Simulation summary

We ran r2SCAN on CuAu I and found that its formation enthalpy is -0.06 eV atom⁻¹. Measurements on it find a formation enthalpy of -18 kJ/mol (at 320 K, by liquid tin solution calorimetry).